First-principles data

compound; symmetry; system; method; remark; result; experiment
AuZn3SbO6; R-3c, rhombohedral; -; DFT (PBEsol); -; "density 7.351 g/cm³; mean distance to the nearest neighbour 1.961 Å; lattice constant a 8.857 Å; lattice constant c 12.19 Å; mean distance from the Au site to its 6 nearest neighbours 2.513 Å"; -
LaIrP; I41md, tetragonal; (110)-plane biaxial strain: -2.25%; DFT (PBEsol); without LO-TO splitting; highest zone-center phonon frequency 366 cm-1; -
CaF2-type nickel disilicide; -; ε_biax = +3% in the (110) plane, all other strains zero; DFT (PBEsol); -; theoretical band gap 0.00 eV; -
cassiterite (tin dioxide); -; shear strain of +2.4% between the [001] and [100] directions; DFT (PBEsol); -; "energy relative to the unstrained cell 1.954 meV/atom; shear stress 2.134 GPa"; -
ScGaN2; P-3m1, trigonal; -; RPBE; doubtful: it includes the strain energy of another functional's geometry; formation energy -0.97 eV/atom; -
PdFe2Co; P-6m2, hexagonal; lattice parameters set to MnFe2Co values; DFT (PBE); -; "mean Fermi velocity 2.168 10⁵ m/s; largest spin moment on one atom 2.034 μB; Drude plasma energy (mean over directions) 5.333 eV; Drude plasma energy (in the basal plane) 5.805 eV; Drude plasma energy (along c) 4.232 eV; resistivity times mean free path, ρλ (mean over directions) 5.535 10⁻¹⁶ Ω m²"; -
Hg2ZnTe3; I-4m2, tetragonal; -; rev-vdW-DF2; -; formation energy -0.19 eV/atom; -
HfGeN2; P4/mmm, tetragonal; -; DFT (PBE); -; elastic Debye temperature 423.4 K; -
Ti3Co3Si2Ge; P-6, hexagonal; (0001)-plane biaxial strain: +1%; CHGNet 0.3.0 (machine-learned potential); -; "energy relative to the unstrained cell 1.234 meV/atom; mean in-plane stress, positive in tension 1.369 GPa"; -
Ni2GeSi; Pmc21, orthorhombic; under uniaxial strain of -3.6% in the [100] direction; DFT (PBE); -; density of states at the Fermi level 0.310 states/eV per atom; -
BST50; P4/mmm, tetragonal; under uniaxial strain of -0.8% in the [110] direction; DFT (PBEsol); -; volume 12.1 Å³/atom; -
Ge2Sc2Te5; Cm; -; PET-OMat-S (machine-learned potential); -; volume 29.5 Å³/atom; -
Ga4Te2SeS; P3m1; -2.4% biaxial strain in the (0001) plane; PET-MAD-S 1.6+D3(BJ) (machine-learned potential); -; volume 25.5 Å³/atom; -
AgAu3InBi; P-6m2, hexagonal; -; DFT (PBEsol); doubtful: it includes the strain energy of another functional's geometry; formation energy 0.06 eV/atom; -
cubic perovskite BaNbO3; -; -; DFT (PBE); doubtful; density of states within about 0.2 eV of the Fermi level 0.246 states/eV per atom; -
zinc-blende gallium nitride; -; (001)-plane biaxial strain: -0.75%; Tersoff (force field); -; volume 11.3 Å³/atom; unstrained GaN (P63mc): volume 11.52 Å³/atom (diffraction)
Sn3Se5S; -; sheet, -1% biaxial strain in its plane; HSE06 hybrid DFT; doubtful: the run may have ended in a false, metastable or unconverged electronic or spin state; ionization energy 6.63 eV; -
OsFeNi6; C2/m; -3% biaxial strain in the (001) plane; DFT (PBE); -; theoretical band gap 0.00 eV; -
cubic perovskite rubidium lead iodide; -; -; r2SCAN meta-GGA; -; bulk modulus 17 GPa; -
Ca2TiSnO6; R3m, rhombohedral; lattice parameters set to Pb2TiSnO6 values; r2SCAN meta-GGA; -; theoretical smallest direct gap 3.238 eV; -
Ga2S2Te; I41md, tetragonal; ε_biax = +3.6% in the (001) plane, all other strains zero; r2SCAN+D3(BJ); -; "hole mass (harmonic mean over directions) 1.909 m_e; energy relative to the unstrained cell 14.95 meV/atom; mean in-plane stress, positive in tension 2.616 GPa"; -
Ga2AlPAs2; I-4m2, tetragonal; -; PBEsol+D3(BJ); -; formation energy -0.32 eV/atom; -
stannite Cu2MnSnS4; I-42m; +3% biaxial strain in the (110) plane; DFT (PBEsol); -; net magnetic moment 0.61 μB/atom; unstrained Cu2MnSnS4 (I-42m): saturation moment per atom 0.5875 μB (in a saturating field, 1.4 K, vibrating-sample magnetometry)
Pb2HfTiO6; P4mm, tetragonal; -; DFT (PBE); doubtful; mean electron effective mass 1.05 m_e; -
WIrO4; Pmmm, orthorhombic; -; r2SCAN meta-GGA; doubtful: the average over energy may be far from the value at the Fermi level itself, and can even change the other way; density of states within about 0.4 eV of the Fermi level 0.465 states/eV per atom; -
Sn3Si5; P-43m, cubic; -; GW (G0W0@PBE); -; theoretical band gap 0.85 eV; -
indium monosulfide; -; sheet; DFT (PBE); -; hole mass (harmonic mean over directions) 0.570 m_e; -
Li5AgCl6; C2/m, monoclinic; -; vdW-DF-C09; doubtful: it includes the strain energy of another functional's geometry; formation energy -1.96 eV/atom; -
V3Se4; C2/m; spins alternating (010) planes; DFT (PBEsol); -; "density of states within about 0.4 eV of the Fermi level 0.617 states/eV per atom; largest spin moment on one atom 1.567 μB; energy relative to the ferromagnetic start -3.25 meV per V atom"; -
VCoB2; I-4m2, tetragonal; pressure: 5 GPa; DFT (PBE); -; theoretical band gap 0.00 eV; -
CuAl3; Pm-3m; -; DFT (PBEsol); -; volume 14.8 Å³/atom; -
WMoS4; -; sheet, +0.75% uniaxial strain in its plane, at right angles to a shortest lattice vector; r2SCAN meta-GGA; -; theoretical band gap 1.69 eV; -